Computed values

- Ti$_2$CN (P-3m1), (10-10) surface, 10.4 Å thick: r2SCAN calculated E$_{gap}$ 0.00 eV
- BaFe$_2$P$_2$O$_8$ (P-1), (100) surface, 4.0 Å thick: PBE mean distance to the closest neighbouring atom 1.704 Å, film thickness measured between the outermost atomic centers 3.303 Å, shortest interatomic contact 1.530 Å
- WMoTe$_4$ (Cm): r2SCAN directional harmonic mean hole mass ⟨1/m$_h$*⟩⁻¹ 1.296 mₑ
- β-InSe (P63/mmc), sheet, 3 layers: r²SCAN+rVV10 calculated E$_{gap}$ 1.27 eV; vs observed: InSe (P63/mmc): band gap 1.34 eV (as the energy of the lowest free exciton, at 17 K, by optical absorption, on a single crystal)
- FeCoO$_2$ (P4/mmm), (110) surface, 8.5 Å thick: PBEsol (remark: not the ground state) magnetization M 1.74 μB per atom
- CaF2-type nickel disilicide, (110) surface, 11.5 Å thick: PBE D(E) averaged from about 0.2 eV below to about 0.2 eV above E$_F$ 0.261 states/eV per atom
- Cd2SSe (P3m1): HSE06 calculated lowest direct bandgap 1.794 eV
- W$_3$S$_5$Se (Cm), freestanding sheet, 1 ML: HSE06 calculated E$_{gap}$ 2.51 eV
- Li2HfF6 (P-31m), (11-20) surface, 7.5 Å film: WC ionization energy 7.36 eV
- TiW (Cmmm): r2SCAN unit-cell parameter a 3.174 Å, cell length b 4.525 Å, lattice parameter c 4.471 Å, crystallographic density D$_x$ 11.98 g/cm³, mean distance to the closest neighbouring atom 2.741 Å, shortest interatomic contact 2.741 Å
- MnBi$_2$Te$_4$ (R-3m), freestanding sheet, 1 ML: LDA (remark: not the ground state) E$_{vac}$ − E$_{CBM}$ 4.18 eV
- AuAgI$_2$ (R3m): PET-MAD-S 1.6 (machine-learned potential) atomic volume 34.8 Å3/atom
- BaSiN$_2$ (Cmce), (001) surface, 3.8 Å thick: SevenNet-0 (machine-learned potential) specific surface energy 0.91 J/m2
- AuCuFe$_2$Bi$_2$ (P-4m2), (001) surface, 7.6 Å thick: PBEsol magnetization M 0.94 μB per atom
- Mo3ReS6Se2 (Cm): PBE+D3(BJ) (remark: doubtful: it relaxed to a cell whose proportions differ from the given one's by over 8%) D(E) averaged from about 0.4 eV below to about 0.4 eV above E$_F$ 0.254 states/eV per atom
- TiMoSi$_2$ (Pmn2$_1$), (100) surface, 3.9 Å thick: PBEsol work function 4.51 eV